ordered BeS0.2Te0.8 (space group Imm2) was studied in HSE06 hybrid DFT, where its formation energy equals -0.6 eV/atom. KIrSe2 (space group P-3m1) was studied in DFT-LDA, where its formation energy equals -0.7 eV/atom. Bi3SbTe4I4 (space group P3m1) was studied in r2SCAN+D3(BJ), where its density equals 6.428 g/cm³, its mean distance to the nearest neighbour equals 3.070 Å, its lattice constant a equals 8.680 Å, its lattice constant c equals 6.995 Å, its mean distance from Bi to its 6 nearest neighbours equals 3.152 Å and its mean distance from Sb to its 6 nearest neighbours equals 3.124 Å. Within WC, FeCoSn4 (space group I422) (remark: doubtful: it includes the strain energy of another functional's geometry) is found to have an energy of mixing from FeSn2 and CoSn2 in the I4/mcm structure of 32.34 meV/atom. SnGe5Si2 (space group Cmm2) (+4.5% biaxial strain in the (001) plane, other dimensions held) was studied in GFN1-xTB (tight binding), where its calculated band gap equals 0.0 eV. Within r2SCAN meta-GGA, AlBP2 (space group Pmn21) is found to have a formation energy of -0.4 eV/atom. the strontium titanium nitride SrTiN2 (space group R-3m) was studied in DFT-LDA (remark: without LO-TO splitting), where its highest zone-center phonon frequency equals 638 cm-1. Within DFT (PBEsol), the niobium vanadium boride NbVB4 (space group Pmmm) ((1+1) SL) is found to have a formation energy of -0.8 eV/atom. Within MACE-MPA-0 (machine-learned potential), Hg5BeSe2Te4 (space group P3m1) is found to have a volume of 33 Å³/atom. Within r2SCAN meta-GGA, Sc2RuNi intermetallic (space group Fm-3m) is found to have a volume of 16 Å³/atom. BaCaAsF (space group P4/nmm) was studied in DFT-LDA (remark: without LO-TO splitting), where its highest zone-center phonon frequency equals 262 cm-1. Within DFT (PBEsol), ordered Mg0.5Zn0.5GeO3 (space group C2/c) is found to have a mean electron effective mass of 0.31 m_e. Within RPA@r2SCAN, CaFe2SiP (space group I4mm) is found to have a formation energy of -0.6 eV/atom. Within r2SCAN meta-GGA, the lithium thallium bromide Li3Tl2Br5 (space group C2/m) is found to have a hole mass (harmonic mean over directions) of 0.697 m_e and a highest zone-centre vibration of the computed cell of 345.1 cm⁻¹. the tin oxide SnO2 (space group Cc) was studied in DFT (PBEsol), where its formation energy equals -1.3 eV/atom. Experiment gives SnO2 (rutile, P42/mnm) a formation enthalpy of -580 kJ/mol, or -2 eV/atom. BaBeSbH (space group P3m1) was studied in DFT (PBEsol), where its mean electron effective mass equals 0.97 m_e. Within optB88-vdW, the cesium rubidium indium chloride CsRb2InCl6 (space group R3) is found to have a calculated smallest direct gap of 3.779 eV. Within r2SCAN meta-GGA, Sr2Ca2SbBiO (space group I4mm) (+1% uniaxial strain along [001]) is found to have a lowest optical phonon at the zone centre (negative if imaginary) of 64.60 cm⁻¹. Ir2AuZn4 (space group Cmmm) was studied in SevenNet-l3i5 (machine-learned potential), where its shear modulus (Hill average) equals 40.33 GPa, its Young's modulus (Hill average) equals 111.3 GPa, its Poisson's ratio (Hill average) equals 0.380, its longitudinal speed of sound in a polycrystal equals 4.091 km/s, its transverse speed of sound in a polycrystal equals 1.798 km/s and its elastic Debye temperature equals 239.7 K. CaMgPd6 intermetallic (space group P4/mmm) was studied in DFT-LDA, where its formation energy equals -0.5 eV/atom. KSnHI2 (space group P21/m) was studied in rVV10, where its density equals 4.203 g/cm³, its mean distance to the nearest neighbour equals 2.616 Å, its lattice constant a equals 8.509 Å, its lattice constant b equals 4.602 Å, its lattice constant c equals 8.951 Å and its β of the conventional cell equals 111.5 °. Within HSE12, the cesium copper fluoride Cs3CuF6 (space group P-1) (P = 4 GPa) is found to have a calculated band gap of 4.8 eV. Within DFT (PBEsol), Mg3Se2Te (space group I-4m2) is found to have a density of 3.493 g/cm³, a mean distance to the nearest neighbour of 2.617 Å, a lattice constant a of 4.330 Å, a lattice constant c of 18.18 Å and a mean distance from the Mg site to its 4 nearest neighbours of 2.645 Å. Within DFT (PBEsol), ordered Ba0.5Sr0.5Cu2O2 (space group I-4m2) is found to have a longitudinal speed of sound in a polycrystal of 4.361 km/s, a transverse speed of sound in a polycrystal of 2.047 km/s and an elastic Debye temperature of 276.6 K. ScAl2N3 (space group I-4m2) (-2.25% uniaxial strain along [100], other dimensions held) was studied in DFT (PBEsol), where its energy relative to the unstrained cell equals 6.492 meV/atom and its uniaxial stress, positive in tension equals -7.843 GPa. InP (space group P42/mnm) was studied in r2SCAN meta-GGA, where its elastic constant C33 equals 124.6 GPa, its elastic constant C44 equals 25.98 GPa, its Poisson's ratio (Hill average) equals 0.332, its Vickers hardness (empirical estimate) equals 3.582 GPa, its longitudinal speed of sound in a polycrystal equals 4.601 km/s and its transverse speed of sound in a polycrystal equals 2.305 km/s. Experimentally, InP (F-43m) has a nanoindentation hardness of 6.41 GPa and a transverse speed of sound of 3.1 km/s. Experimentally, InP (zincblende, F-43m) has a Poisson's ratio of 0.369 (300 K, stress and strain within {111} plane; derived from measured elastic constants, ultrasonic wave velocity) and a longitudinal speed of sound of 5.13 km/s (300 K). Within PET-OMat-S+D3(BJ) (machine-learned potential), the beryllium mercury selenide BeHg4Se5 (space group I-4) is found to have a lowest optical phonon at the zone centre (negative if imaginary) of 23.66 cm⁻¹, a mean lattice thermal conductivity at 300 K of 0.439 W/(m K), a lattice thermal conductivity across the c axis at 300 K of 0.413 W/(m K), a lattice thermal conductivity along the c axis at 300 K of 0.492 W/(m K) and a mean lattice thermal conductivity at 300 K with a single isotope of each element of 0.440 W/(m K). the copper mercury lead sulfide Cu2HgPbS4 (space group I-42m) was studied in r2SCAN meta-GGA, where its volume equals 22 Å³/atom. Within DFT (PBEsol), the potassium calcium chloride K2CaCl4 (space group C2/m) (remark: without LO-TO splitting) is found to have a highest zone-center phonon frequency of 251 cm-1. TlNbO3 (space group R3m) was studied in r2SCAN meta-GGA, where its mean electron effective mass equals 1.14 m_e. Within DFT (PBEsol), Rh2Co3Ni intermetallic (space group C2/m) (under uniaxial strain of +2% in the [001] direction) is found to have a lowest optical phonon at the zone centre (negative if imaginary) of 126.1 cm⁻¹. Within DFT (PBEsol), the cesium tin bromide CsSnBr3 (space group R-3c) is found to have a highest zone-centre vibration of the computed cell of 152.7 cm⁻¹.